compound & space group & case & theory & net moment [μB per atom] & experiment \\
\hline
MnTi$_{2}$O$_{4}$ & No. 227 & +1% uniaxial strain parallel to [110] & BLYP & 0.51 & - \\
Fe$_{2}$Ni$_{3}$ & No. 166 & under biaxial strain of -0.75% in the (0001) plane & PBE & 1.36 & unstrained Fe0.4Ni0.6 (alloy, Fm-3m): saturation moment per atom 1.5 μB (magnetisation) \\
TiV2NbSe8 & Cmm2 & - & LDA & 0.02 & - \\
Rb$_{2}$Ni$_{3}$HfF$_{12}$ & No. 166 & - & r2SCAN & 0.11 & - \\